Task: estimate the r2SCAN result for the neutral Ag vacancy (next to 8 Ag and 4 Au) in tetragonal AuAg9InSn [P4mm] (periodic cell with 24 atoms).
Answer: DOS near E_F (about ±0.4 eV) 0.299 states/eV per atom

Task: estimate the PBE+D3 result for an ultrathin sheet of tetragonal LaOBiS2 (2 layers thick).
Answer: theoretical energy band gap 0.65 eV
As measured, bulk LaOBiS2 (tetragonal layered, CeOBiS2 type, P4/nmm) has a band gap of 1.0 eV (powder, diffuse reflectance).

Task: estimate the optB86b-vdW result for the neutral Hf vacancy in rhombohedral Ti3HfCN3 [R3m] (biaxially strained by +4.5% in the (0001) plane, supercell of 32 atoms, pure-element chemical potentials) (remark: doubtful: it includes the strain energy of another functional's geometry).
Answer: E_form 3.75 eV

Task: estimate the PBE+D3(BJ) result for monoclinic In4TeSeS2 [Cm].
Answer: mean interlayer spacing ⟨d⟩ 8.423 Å

Q: What does PBE give for the (110) surface plane of tetragonal MoCu2Al [P4/mmm] (slab thickness = 3.9 Å)?
A: The surface formation energy is 1.49 J/m².

Q: What does LDA give for the (010) surface plane of monoclinic SnGe2Se3 [Cm] (slab thickness = 8.0 Å) (remark: doubtful: it includes the strain energy of another functional's geometry)?
A: The surface formation energy is 0.37 J/m².

Q: What does PBEsol give for substitutional As on the P site in trigonal MoP [P3m1] (1 in every 18 substituted)?
A: The DOS near E_F (about ±0.4 eV) is 0.395 states/eV per atom.

Task: estimate the HSE06+D3(BJ) result for the neutral P vacancy (site 1 of 4) in rhombohedral Al5P4As [R3m] (periodic cell with 30 atoms).
Answer: theoretical HOMO-LUMO energy gap ΔE_HL 0.000 eV and maximum site-projected spin moment 0.096 μB

Task: estimate the PBEsol result for a neutral Si vacancy (9-fold site) in HfReSi [P31m] (27-atom cell).
Answer: DOS near E_F (about ±0.4 eV) 0.462 states/eV per atom

Task: estimate the PBE result for TiVO4 [Cm].
Answer: formation energy per atom -2.68 eV/atom

Q: What does B3LYP give for trigonal HfZrS4 [P-3m1]?
A: The theoretical max. energy gap near E_F is 2.028 eV and the theoretical HOMO-LUMO energy gap ΔE_HL is 2.028 eV.

Q: What does GFN1-xTB (tight binding) give for P substituting for S in NbWS2Se2 [P-6m2] (1 in 8)?
A: The DOS near E_F (about ±0.4 eV) is 0.658 states/eV per atom.